r2SCAN+rVV10 run on Na4WO5 (P-1, no. 2) finished: incompressibility = 74 GPa
r²SCAN run on MgTiPt2 (P4/mmm, no. 123) (remark: the magnetic order is undecided) finished: max. atomic moment = 0.57 μ_B, J_s = 0.00 T, absolute DOS spin polarization at E_F = 0.00 %, min(E_non-FM) − E_FM = -4 meV per magnetic atom
r²SCAN run on TmNiB4 (Pbam) (remark: 4f levels left out) finished: calculated band gap = 0.00 eV
r²SCAN run on (110)-oriented Co2FeGa surface (Fm-3m, no. 225) finished: r2SCAN molecular adsorption energy of H2O = -0.41 eV
HSE06 run on TlBiP2S6 (P2_1, no. 4) finished: calculated band gap = 2.46 eV [measured: band gap = 1.81 eV (optical)]
r²SCAN run on Ca2ZrO4 (Pbam, no. 55) finished: volume per atom = 13.2 Å³ per atom
r²SCAN run on HgBiSb (P3m1, no. 156) finished: calculated band gap = 0.00 eV
HSE06 run on HfGeO4 (I41/a) finished: minimum vertical separation between the two lowest conduction bands near the CBM (HSE06, up to 5 eV) = 0.67 eV